Simulation summary

Q: What does SG4 give for monoclinic BaSr2CaSe4 (space group P2/m)?
A: The ⟨ε_∞⟩ is 5.551 and the long-wavelength index of refraction (isotropic average) is 2.356.

Q: What does HLE16 give for Ca4H6BrCl (space group C2/m) (+1.5% biaxial strain in the (010) plane, other dimensions held)?
A: The ⟨ε_∞⟩ is 4.087 and the long-wavelength index of refraction (isotropic average) is 2.022.

Task: estimate the GGA-PBEsol result for tetragonal Ga2GeS (space group I-42d) (remark: doubtful).
Answer: ⟨ε_∞⟩ 13.55 and long-wavelength index of refraction (isotropic average) 3.681

Task: estimate the GGA-PBEsol result for tetragonal MgCdZn2Te4 (space group I-42m) (remark: doubtful).
Answer: ⟨ε_∞⟩ 8.000 and long-wavelength index of refraction (isotropic average) 2.828

Task: estimate the r²SCAN result for rhombohedral Sr2ZrPbO6 (space group R3) (remark: doubtful).
Answer: ⟨ε_∞⟩ 4.528, long-wavelength index of refraction (isotropic average) 2.128 and refractive index difference n_e − n_o -0.035

Task: estimate the SG4 result for monoclinic BaSr2CaS4 (space group P2/m).
Answer: ⟨ε_∞⟩ 4.955 and long-wavelength index of refraction (isotropic average) 2.226

Q: What does r2SCAN+D3(BJ) give for monoclinic La4Se3SCl4 (space group Pm) (biaxially strained by +2.4% in the (001) plane, cell otherwise fixed)?
A: The ⟨ε_∞⟩ is 5.982 and the long-wavelength index of refraction (isotropic average) is 2.446.

Q: What does r²SCAN give for Y2ScInN4 (space group Cmmm) (+1.2% biaxial strain in the (001) plane) (remark: doubtful)?
A: The ⟨ε_∞⟩ is 8.653 and the long-wavelength index of refraction (isotropic average) is 2.942.

Q: What does r²SCAN give for CsInTe (space group P3m1)?
A: The ⟨ε_∞⟩ is 6.398 and the long-wavelength index of refraction (isotropic average) is 2.530.

Q: What does r²SCAN give for rhombohedral KAgF6 (space group R-3m) (at 1.5 GPa)?
A: The ⟨ε_∞⟩ is 2.933 and the long-wavelength index of refraction (isotropic average) is 1.712.

Q: What does PBEsol+D3(BJ) give for K4Ba4As3P (space group P-43m) (remark: doubtful)?
A: The ⟨ε_∞⟩ is 6.262 and the long-wavelength index of refraction (isotropic average) is 2.502.

Task: estimate the r²SCAN result for NaCl-type thallium bromide.
Answer: ⟨ε_∞⟩ 4.519, long-wavelength index of refraction (isotropic average) 2.126 and refractive index difference n_e − n_o 0.000
When TlBr (CsCl type, Pm-3m) is measured, the electronic permittivity is 5.41. When TlBr (Pm-3m) is measured, the refractive index is 2.418 (at 589 nm).

Task: estimate the GGA-PBEsol result for rhombohedral SrLaAsS (space group R3m) (remark: doubtful).
Answer: ⟨ε_∞⟩ 9.713 and long-wavelength index of refraction (isotropic average) 3.117

Task: estimate the r²SCAN result for RaSnCl6 (space group R-3).
Answer: ⟨ε_∞⟩ 3.323, long-wavelength index of refraction (isotropic average) 1.823 and refractive index difference n_e − n_o 0.072

Q: What does GGA-PBEsol give for Sc3CuO6 (space group P-1) (+3% biaxial strain in the (010) plane) (remark: doubtful)?
A: The ⟨ε_∞⟩ is 7.142 and the long-wavelength index of refraction (isotropic average) is 2.672.

Task: estimate the r2SCAN+D3(BJ)-ATM result for CsRb3H4Se4 (space group P1) (-1% uniaxial strain along [100]).
Answer: ⟨ε_∞⟩ 2.867 and long-wavelength index of refraction (isotropic average) 1.693